{"compound": "Rb3U2Cl9", "space_group": "R-3c", "method": "r2SCAN+rVV10", "volume per atom [Å3/atom]": 31.0}
{"compound": "TiH", "space_group": "P4/nmm", "method": "r2SCAN meta-GGA", "E_form [eV per atom]": -0.35}
{"compound": "TlTaO4", "space_group": "Pnc2", "method": "DD-r2SCANH with spin-orbit coupling", "difference between the lowest direct and fundamental band gaps (E_dir − E_g) in DD-r2SCANH [eV]": 0.06}
{"compound": "erbium oxyfluoride", "space_group": "P4/nmm", "method": "HSE06 hybrid DFT", "remark": "4f levels left out", "computed min. direct gap [eV]": 4.53}
{"compound": "AuPt3", "space_group": "R-3m", "method": "r2SCAN meta-GGA", "volume per atom [Å3/atom]": 15.8}
{"compound": "GaMn2La2Ge3", "space_group": "I-4m2", "method": "r2SCAN meta-GGA", "E_form [eV per atom]": -0.71}
{"compound": "rubidium peroxide", "space_group": "P62", "method": "HSE06 hybrid DFT", "computed electronic band gap [eV]": 1.99}
{"compound": "Fe2AlO4 spinel", "space_group": "Fd-3m", "method": "r2SCAN meta-GGA", "E_form [eV per atom]": -2.14}
{"compound": "Ca2MnO5H3", "space_group": "P-1", "method": "r2SCAN+U+rVV10", "maximum local moment m_max [Bohr magnetons]": 3.31, "saturation magnetisation μ_0M_s [T]": 0.00, "energy gain of the FM state over the most stable alternative spin configuration [meV per magnetic atom]": -42}
{"compound": "AuPtCr2", "space_group": "Pmmm", "method": "DFT (PBE)", "maximum local moment m_max [Bohr magnetons]": 2.91, "saturation magnetisation μ_0M_s [T]": 0.00, "spin polarization ratio at the Fermi energy (absolute value) [%]": 0.0, "energy gain of the FM state over the most stable alternative spin configuration [meV per magnetic atom]": -564}
{"compound": "In2CuBr3", "space_group": "Cmcm", "method": "HSE06 hybrid DFT", "computed min. direct gap [eV]": 2.04}
{"compound": "MnBe4N4Cl", "space_group": "I-4", "method": "r2SCAN+rVV10", "volume per atom [Å3/atom]": 9.0}
{"compound": "Cu2La2CaO6", "space_group": "I4/mmm", "method": "r2SCAN meta-GGA", "density [g/cm³]": 6.12, "signed distance to the hull of all other phases (positive above) [meV/atom]": 11, "cohesive energy [eV per atom]": 5.71}
{"compound": "Pt2HgI6", "space_group": "C2/c", "method": "r2SCAN+rVV10", "net magnetic moment μ [μB/atom]": 0.00}
{"compound": "AuFeRb2Cl6", "space_group": "I4/mmm", "method": "r2SCAN+rVV10", "maximum local moment m_max [Bohr magnetons]": 3.82, "saturation magnetisation μ_0M_s [T]": 0.00, "energy gain of the FM state over the most stable alternative spin configuration [meV per magnetic atom]": -142}
{"compound": "Tl2Cs3Cl5", "space_group": "I4/m", "method": "r2SCAN+rVV10", "E_form [eV per atom]": -1.87}
{"compound": "TcVCl6", "space_group": "C2", "method": "r2SCAN+rVV10", "volume per atom [Å3/atom]": 22.2}
{"compound": "ordered Mg0.5Zn0.5S", "space_group": "I-42d", "method": "G₀W₀@r2SCAN (with r2SCAN's spin-orbit coupling added)", "computed smallest direct gap from G0W0 with spin-orbit coupling [eV]": 4.53, "computed direct QP gap minus fundamental QP gap (G_0W_0, SOC included) [eV]": 0.00}
{"compound": "Sr3Fe4O8Cl2", "space_group": "R-3", "method": "DFT (PBE)", "volume per atom [Å3/atom]": 17.6}
{"compound": "half-Heusler titanium nickel tin", "method": "HSE06 hybrid DFT", "computed electronic band gap [eV]": 0.61}
{"compound": "PH5ClF3", "space_group": "P21/m", "method": "the learned potential PET-MAD, at its own relaxed structure and not DFT's", "volume from machine-learning force field relaxation without DFT refinement [Å3/atom]": 11.72, "MLFF formation energy at the MLFF-optimized geometry [eV per atom]": -1.108, "energy above hull after MLIP-only relaxation [meV/atom]": 44}
{"compound": "MoBi2O6", "space_group": "Fmm2", "method": "r2SCAN meta-GGA", "volume per atom [Å3/atom]": 14.1, "observed": "MoBi2O6 (Pca21): volume 13.59 Å³/atom (diffraction)"}
{"compound": "RhPdF6", "space_group": "R-3", "method": "r2SCAN meta-GGA", "maximum local moment m_max [Bohr magnetons]": 0.71, "saturation magnetisation μ_0M_s [T]": 0.00, "energy gain of the FM state over the most stable alternative spin configuration [meV per magnetic atom]": -4}
{"compound": "ZrMnRbF6", "space_group": "F-43m", "method": "r2SCAN+U", "net magnetic moment μ [μB/atom]": 0.00}
{"compound": "NdThAs2S2", "space_group": "P4mm", "method": "DFT (PBE)", "E_form [eV per atom]": -1.60}
{"compound": "vanadium dioxide", "space_group": "Pca21", "method": "HSE06 hybrid DFT", "computed min. direct gap [eV]": 2.26, "density [g/cm³]": 4.74, "observed": "VO2 (P21/c): density 4.68 g/cm³"}
{"compound": "IrSeI", "space_group": "Pmmn", "method": "r2SCAN+rVV10", "density [g/cm³]": 8.33, "cohesive energy [eV per atom]": 4.15, "density of states at the Fermi level [per eV per atom]": 0.074}
{"compound": "InC3Te", "space_group": "P-6m2", "method": "r2SCAN+rVV10", "density [g/cm³]": 4.60, "cohesive energy [eV per atom]": 5.82, "density of states at the Fermi level [per eV per atom]": 0.003}
{"compound": "CrO(OH)", "space_group": "Pnma", "method": "r2SCAN+rVV10", "volume per atom [Å3/atom]": 8.0, "observed": "CrO(OH) (Pmn21): volume 7.82 Å³/atom (diffraction)"}
{"compound": "RbScTi2O6", "space_group": "Cmcm", "method": "r2SCAN meta-GGA", "computed min. direct gap [eV]": 3.67}
{"compound": "VHfI6", "space_group": "P-31m", "method": "r2SCAN+rVV10", "volume per atom [Å3/atom]": 37.3}
{"compound": "TaFeZn2O6", "space_group": "R3", "method": "r2SCAN meta-GGA", "E_form [eV per atom]": -2.12}